First-principles data

* KNCO (No. 160): SevenNet-0 (machine-learned potential) formation enthalpy -1.08 eV atom⁻¹
* Pb<sub>2</sub>TiSnO<sub>6</sub> (No. 25), (010)-plane biaxial strain: +1%: vdW-DF-cx computed band gap E<sub>g</sub> 1.63 eV
* Rb2AgCrF6 (Fm-3m): r2SCAN magnetization M 0.30 Bohr magnetons per atom
* GeSnS<sub>2</sub>Se<sub>2</sub>, nanosheet, uniaxial strain of -1.2% parallel to the shortest primitive vector: LDA ionization potential 6.05 eV
* ZrGeTe (No. 129): PBE+D3(BJ) c<sub>44</sub> 79.73 GPa
* MoWS<sub>4</sub> (No. 187), (0001)-plane biaxial strain: +1%: PET-OMat-S+D3(BJ) (machine-learned potential) cell volume per atom 17.8 Å³ per atom
* Sn<sub>2</sub>ZrTiO<sub>6</sub> (No. 38), (001)-plane biaxial strain: +1.5%: PBE E<sub>strained</sub> − E<sub>unstrained</sub> 4.469 meV per atom, average in-plane normal stress (+ tensile, − compressive) 3.514 GPa
* BiGaSeTe<sub>2</sub>, nanosheet: PBE ionization potential 5.36 eV
* AgBiO<sub>2</sub> (No. 166): PBE cell volume per atom 18.9 Å³ per atom
* SrCaZrMoO<sub>6</sub> (No. 47): CHGNet 0.3.0 (machine-learned potential) lowest zone-center optical phonon frequency (negative if imaginary) -190.7 cm⁻¹
* MgZn<sub>2</sub>SeTe<sub>2</sub> (No. 8): PBEsol lowest zone-center optical phonon frequency (negative if imaginary) 32.64 cm⁻¹
* YMnSi (No. 129): PET-OMat-S (machine-learned potential) cell volume per atom 18.4 Å³ per atom
* TiNiGa (No. 189): PBE density of states within about 0.2 eV of the Fermi energy 0.584 states/eV per atom
* α-BiI, C2/m configuration 2 prior to optimization: PET-OMat-S (machine-learned potential) (remark: doubtful: it includes the strain energy of another functional's geometry) total energy with respect to the C2/m structure (form 1) 4.43 meV per atom
* Li<sub>2</sub>TaNbO<sub>6</sub> (No. 5): PBE0 computed band gap E<sub>g</sub> 6.13 eV
* NaCuSe (No. 129), [110] axis strained uniaxially by +1%: PBEsol average transverse strain -0.330 %
* Ga<sub>4</sub>AlAs<sub>5</sub> (No. 160), lattice parameters set to Ga<sub>4</sub>AlP<sub>5</sub> values: optB88-vdW direction-averaged hole mass m<sub>h</sub> (harmonic mean) 0.143 m_0
* SrPbTi<sub>2</sub>O<sub>6</sub> (No. 225): PBEsol formation enthalpy -2.79 eV atom⁻¹
* GeSi<sub>3</sub>C<sub>4</sub> (No. 156), lattice parameters set to SnSi<sub>3</sub>C<sub>4</sub> values: PBE incompressibility 140 GPa
* Ge<sub>3</sub>Si<sub>7</sub> (No. 8): GFN1-xTB (tight binding) lowest zone-center optical phonon frequency (negative if imaginary) 77.90 cm⁻¹
* AlAs, (001)-plane biaxial strain: +1.5%: PBE+D3(BJ) cell volume per atom 23.1 Å³ per atom; vs measured: unstrained AlAs (F-43m): volume = 22.67 Å³/atom (diffraction)
* TaNb<sub>3</sub>Co<sub>8</sub> (No. 115): LDA formation enthalpy -0.27 eV atom⁻¹
* CuAl2-type Ta<sub>2</sub>Ni: PBEsol cell volume per atom 15.2 Å³ per atom; vs measured: volume = 15.55 Å³/atom (diffraction)
* HfTi<sub>2</sub>Nb<sub>3</sub>N<sub>6</sub> (No. 12): r2SCAN computed band gap E<sub>g</sub> 0.00 eV